Calculated properties

At the PET-OMat-S (machine-learned potential) level, tetragonal manganese dioxide (#102) (biaxial ε∥ = +1.5%, (001) plane) shows a cell volume per atom of 10 Å3/atom. As measured, unstrained MnO2 (P42/mnm) has a volume of 9.30 Å³/atom (diffraction).

According to PET-MAD-S 1.6 (machine-learned potential), orthorhombic Ta2TiSi6 (#21) (under uniaxial strain of -2% in the [010] direction) has a cell volume per atom of 14 Å3/atom.

At the PBE level, BaCaTi2O6 (P4/mmm) shows a cell volume per atom of 12 Å3/atom.

At the PET-OMat-S (machine-learned potential) level, cubic FeTiSr2O6 (#225) (under uniaxial strain of +1.5% in the [110] direction) shows a cell volume per atom of 12 Å3/atom.

According to LAK, corundum vanadium sesquioxide (remark: not the ground state) has a magnetic moment per atom of 0.0 Bohr magnetons per atom.

At the PET-MAD-S 1.6 (machine-learned potential) level, trigonal AlWN2 (#156) (remark: without LO-TO splitting) shows a top zone-centre optical mode of 711 cm-1.

At the CHGNet 0.3.0+D3(BJ) (machine-learned potential) level, trigonal AlInN2 (#156) shows a lowest optical phonon frequency at Γ (imaginary shown as negative) of 118.1 cm-1.

According to CHGNet 0.3.0 (machine-learned potential), Pt5NiSi3 (Amm2) (-2% biaxial strain in the (001) plane) (remark: doubtful: it relaxed to a cell whose proportions differ from the given one's by over 8%) has a cell volume per atom of 15 Å3/atom.

At the PBEsol level, PdP2 (C2/c) (+1% biaxial strain in the (001) plane) (remark: doubtful: the gap is so narrow that the bands may be inverted) shows an effective mass of electrons of 0.20 m_0.

According to PBEsol, hexagonal sodium antimonide has an elastic tensor component C33 of 48.17 GPa, an elastic tensor component C44 of 8.59 GPa, a Poisson's ratio νH in the Hill approximation of 0.243, a longitudinal wave velocity of the polycrystalline aggregate of 3.700 km s⁻¹, a transverse sound velocity vt of the polycrystalline aggregate of 2.157 km s⁻¹ and a ΘD (elastic) of 231.9 K.

According to LDA, orthorhombic MoHfTi2Si4 (#25) (remark: doubtful: it relaxed to a cell whose proportions differ from the given one's by over 8%) has a calculated energy gap of 0.0 eV.

At the PET-MAD-S 1.6 (machine-learned potential) level, InGa6ScN8 (P-42m) shows a Voigt–Reuss–Hill shear modulus of 87.02 GPa, a Hill Young's modulus EH of 223.8 GPa, an elastic tensor component C11 of 242.6 GPa, an elastic tensor component C12 of 140.7 GPa, an elastic tensor component C13 of 140.1 GPa and an elastic tensor component C33 of 242.4 GPa.